DFT results

Formula	Space group	System	Theory	Remark	Result	observed
rhombohedral NaPrSe₂	#166	-	GAM	-	net spin moment 0.50 μB/atom	-
trigonal PbGe₆Si	#156	-	DFT-LDA	-	cell volume per atom 24.1 Å^3/atom	-
orthorhombic Cs₂InSb	#38	-	optB88-vdW	-	cell volume per atom 47.9 Å^3/atom	-
tetragonal Ti₄NbCo₅	#123	at p = 4.5 GPa	GGA-PBEsol	-	net spin moment 0.16 μB/atom	-
MnCoZn4	P4/mmm	-3% uniaxial strain along [100], other dimensions held	GGA-PBEsol	-	min. optical phonon freq. at Γ (imag. as negative) 94.50 cm^-1	-
orthorhombic Ba₂Ag₂S₃O	#69	-	GGA-PBEsol	-	cell volume per atom 23.1 Å^3/atom	-
tetragonal ZnTiN₂	#122	-	r2SCAN meta-GGA	-	cell volume per atom 12.0 Å^3/atom	-
trigonal GeSi₆C	#156	+0.5% isotropic strain within the (0001) plane	GFN1-xTB (tight binding)	-	cell volume per atom 19.7 Å^3/atom	-
rhombohedral LaSF	#166	-	r2SCAN meta-GGA	-	cell volume per atom 23.3 Å^3/atom	LaSF (P4/nmm): volume 19.09 Å³/atom (diffraction)
tetragonal Sc₂PtPd	#123	-	HSE06 hybrid DFT	-	min. optical phonon freq. at Γ (imag. as negative) 83.48 cm^-1	-
cubic PtIrSi	#216	-	LAK	-	computed band-gap energy 0.00 eV	-
rhombohedral Ba₄N₂FI	#166	-	PBEsol0	without LO-TO splitting	highest optical phonon frequency at Γ 432 cm^-1	-
tetragonal BaCa₂PAs	#99	-	HSE06 hybrid DFT	-	computed band-gap energy 2.36 eV	-
monoclinic PbC₂O₄	#15	lattice parameters set to SnC₂O₄ values	M11	-	computed band-gap energy 9.76 eV	-
cubic MgZr₃C	#221	-	DFT-LDA	-	ν (Hill average) 0.232; vL (polycrystal) 6.686 km s⁻¹; polycrystalline shear wave velocity 3.952 km s⁻¹; Debye temperature derived from elastic moduli 493.1 K	-
rhombohedral V₃Mo₂	#166	under uniaxial strain of -2.25% in the [0001] direction, other dimensions fixed	r2SCAN meta-GGA	-	computed band-gap energy 0.00 eV	-